First-principles data

compound, space group, measured, functional, volume per atom [Å³/atom]
Cu2WO4, #2, Cu2WO4 (P1): volume = 12.58 Å³/atom (diffraction), r2SCAN+U+rVV10, 12.2